Ba₂CaMoO₆ (space group C2/m)
functional: GGA-PBEsol
V/N: 14.6 Å^3/atom
experiment: Ba2CaMoO6 (Fm-3m): volume 14.71 Å³/atom (diffraction)

Mn₂₃C₆ (space group Fm3̄m), at p = 6 GPa
functional: GGA-PBEsol
remark: doubtful
V/N: 9.1 Å^3/atom
experiment: Mn23C6 (Fm-3m) at ambient pressure: volume 10.25 Å³/atom (298 K, diffraction)

Mn₂Ge (space group P6₃/mmc)
functional: WC
V/N: 12.2 Å^3/atom

HfCrN (space group P4/nmm), uniaxially strained by +1% along [001]
functional: HSE06
V/N: 11.8 Å^3/atom

RhSi₄O₁₀ (space group P4/ncc)
functional: BEEF-vdW
V/N: 14.6 Å^3/atom

BaMn2F6 (space group P-31m)
functional: r²SCAN
V/N: 16.6 Å^3/atom

Mo2Ni (space group I4/mcm)
functional: GGA-PBEsol
V/N: 13.7 Å^3/atom

SrAg4 (space group I4/mmm), +1.6% biaxial strain in the (100) plane
functional: r²SCAN
V/N: 23.3 Å^3/atom

Pb₂SnZnS₄ (space group P4/mmm)
functional: r²SCAN
V/N: 24.2 Å^3/atom

FeTeSe (space group P2/m)
functional: r²SCAN
V/N: 19.0 Å^3/atom

zinc-blende InSb, (110) biaxial strain, ε = +1.6%
functional: TPSS
V/N: 36.7 Å^3/atom
experiment: unstrained InSb (F-43m): volume 33.85 Å³/atom (diffraction)

Ag₄Ru₅ (space group I4/mmm)
functional: PET-OMat-S (machine-learned potential)
V/N: 15.5 Å^3/atom

Ag₂SiO₃ (space group P2₁2₁2₁), uniaxially strained by +0.8% along [010]
functional: r²SCAN
V/N: 13.5 Å^3/atom
experiment: unstrained Ag2SiO3 (P212121): volume 13.35 Å³/atom (diffraction)

NbNi₂Al (space group P4/mmm)
functional: OFR2
V/N: 12.7 Å^3/atom

LaFCl₂ (space group P6₃/mmc), (0001) biaxial strain, ε = -0.8%
functional: HSE06+D3
V/N: 24.3 Å^3/atom

C₃H₃BrN₂O₃ (space group P2₁/m), at p = 4 GPa
functional: r2SCAN+rVV10
V/N: 9.7 Å^3/atom

Ca₂LaInSi (space group I4mm), (001) biaxial strain, ε = -1.5%
functional: rVV10
V/N: 28.9 Å^3/atom

SrCd5 (space group F-43m)
functional: PET-OMat-S (machine-learned potential)
V/N: 26.5 Å^3/atom

La₂Pt₂CuAuZn₄ (space group P4̄m2), uniaxially strained by +2.25% along [110]
functional: r²SCAN
V/N: 19.5 Å^3/atom

MgNa₂SiSe₄ (space group I4̄2m)
functional: CAM-B3LYP
V/N: 27.3 Å^3/atom

MgAg₂GeSe₄ (space group Aem2)
functional: MACE-MPA-0 (machine-learned potential)
V/N: 27.2 Å^3/atom

Y₂GeO₅ (space group C2/c)
functional: GGA-PBEsol
V/N: 13.9 Å^3/atom
experiment: volume 14.09 Å³/atom (300 K, diffraction)

antifluorite Li₂Se
functional: LDA
V/N: 17.0 Å^3/atom
experiment: volume 18.05 Å³/atom (diffraction)

ScMn₂B₆ (space group Immm), ferromagnetic (110) planes stacked antiferromagnetically
functional: GGA-PBEsol
V/N: 8.4 Å^3/atom